With r2SCAN+SOC, we obtain for MgSnF₆ [R3̄] a formation energy of -2.79 eV per atom. Calculations on Al₂ZnGeN₄ [I4̄] with r2SCAN+D3(BJ)-ATM yield a formation energy of -1.00 eV per atom. With r2SCAN meta-GGA, we obtain for SrMgZnIn₂ [I4̄m2] a volume of 26.0 Å³ per atom. With BLYP+D3(BJ), we obtain for BaO₄Br₂ [Ccce] a static dielectric constant of 6.7. With r2SCAN meta-GGA, we obtain for MgIn2SnS4 [I-42m] an electron effective mass of 0.29 electron masses. Calculations on Ba2NiCuAs2 [P-6m2] with HSE06 hybrid DFT yield a density of states within about 0.2 eV of the Fermi level of 0.233 states/eV per atom. With DFT (PBEsol), we obtain for Sr₂AgAuCo₂Si₄ [C222] a volume of 17.6 Å³ per atom. Calculations on TaWMoRh [P4mm] with WC yield a density of states within about 0.2 eV of the Fermi level of 0.929 states/eV per atom and a mean Fermi velocity of 3.385 10⁵ m/s. Calculations on HfP2 [P6/mmm] with rMS-RPBEl yield a density of states within about 0.2 eV of the Fermi level of 0.630 states/eV per atom and a mean Fermi velocity of 7.538 10⁵ m/s. With r2SCAN meta-GGA, we obtain for Na₂Li₂BaP₂ [R3̄m] a static dielectric constant of 15.6. With HSE06 hybrid DFT, we obtain for InBiS₂ [C2/m] (P = 2 GPa) a calculated band gap of 0.00 eV. With PET-MAD-S 1.6 (machine-learned potential), we obtain for Hg₄SSe₃ [P4̄m2] a shear modulus (Hill average) of 12.43 GPa, a Young's modulus (Hill average) of 34.31 GPa, an elastic constant C11 of 69.00 GPa, an elastic constant C12 of 30.17 GPa, an elastic constant C13 of 43.98 GPa and an elastic constant C33 of 55.49 GPa. With DFT (PBEsol), we obtain for Ba₄AsSbBr₂ [P2/m] an elastic Debye temperature of 167.5 K. Calculations on PbSn2ZnS4 [Cm] with DFT (PBEsol) yield an electron effective mass of 0.29 electron masses. Calculations on Rb₄AuBr₃ [Cmmm] with vdW-DF-cx (remark: doubtful) yield a hole mass (harmonic mean over directions) of 3.711 m_e. With MACE-MPA-0 (machine-learned potential), we obtain for Ca3Ag2Ge [P4/mmm] (remark: without LO-TO splitting) a highest zone-center phonon of 164 cm⁻¹. Calculations on stannite Cu₂CdGeSe₄ [I4̄2m] ((001) biaxial strain, ε = -1.2%) with DFT (PBEsol) (remark: without LO-TO splitting) yield a highest zone-center phonon of 264 cm⁻¹. In the lab, unstrained Cu2CdGeSe4 (Pmn21) shows a highest zone-centre phonon of 277 cm⁻¹ (powder, 295 K, micro-Raman). With PET-OMAD-S+D3(BJ) (machine-learned potential), we obtain for Cs₂TeBr₄I₂ [C2/m] a lowest optical phonon at the zone centre (negative if imaginary) of 19.46 cm⁻¹. With r2SCAN meta-GGA, we obtain for Zr₂CrMn₂Fe [C2/m] (remark: doubtful) a density of 6.958 g/cm³, a mean distance to the nearest neighbour of 2.671 Å, a lattice constant a of 8.686 Å, a lattice constant b of 5.255 Å, a lattice constant c of 5.037 Å and a β of the conventional cell of 123.8 °. Calculations on InGa₂PSb₂ [P3m1] with DFT-LDA yield a density of states within about 0.2 eV of the Fermi level of 0.089 states/eV per atom. With BLYP+U, we obtain for wolframite NiWO₄ ((100) biaxial strain, ε = -1.5%) (remark: not the ground state) a magnetic moment of 0.33 μB per atom. Calculations on KRhSe₂ [P3̄m1] with PET-OMat-S (machine-learned potential) yield an elastic constant C44 of 24.14 GPa, a Poisson's ratio (Hill average) of 0.267, a longitudinal speed of sound in a polycrystal of 4.135 km/s, a transverse speed of sound in a polycrystal of 2.333 km/s and an elastic Debye temperature of 269.0 K. With DFT (PBEsol), we obtain for Ba₂LaNbO₆ [C2/m] (+2% [100] uniaxial strain, lateral dimensions fixed) an energy relative to the unstrained cell of 4.012 meV/atom and a uniaxial stress, positive in tension of 3.963 GPa. Calculations on B₂Ga₂Al₃As₇ [R3m] with SCAN+rVV10 (remark: doubtful: it includes the strain energy of another functional's geometry) yield a formation energy of -0.19 eV per atom. Calculations on Ba2NaO3 [Immm] with DFT (PBEsol) yield a bulk modulus of 63 GPa. With HSE06 hybrid DFT, we obtain for Sc3AgAl3Ge2 [P-62m] (remark: doubtful: it includes the strain energy of another functional's geometry) a formation energy of -0.61 eV per atom. Calculations on P4SeS [P-1] with DFT-LDA yield a formation energy of -0.08 eV per atom. Calculations on Ti5Cr [Cmmm] with HSE12s yield a lowest optical phonon at the zone centre (negative if imaginary) of 105.5 cm⁻¹. With DFT (PBEsol), we obtain for Ni6Cu2C [Fm-3m] a volume of 10.2 Å³ per atom. Calculations on Ga₃AlP₄ [Pm] with HSE06 hybrid DFT yield a volume of 20.4 Å³ per atom. Calculations on Mg₃ZnSe₂Te₂ [R3m] with DFT (PBEsol) (remark: doubtful) yield a mean electronic relative permittivity of 6.020 and a long-wavelength refractive index (mean over directions) of 2.454. With HSE06 hybrid DFT, we obtain for ZrSe₂ [Pbca] a calculated band gap of 1.35 eV. In experiments on ZrSe2 (phase not stated), the band gap is 1.2 eV (single crystal, 298 K, indirect, E perpendicular to c, optical transmission).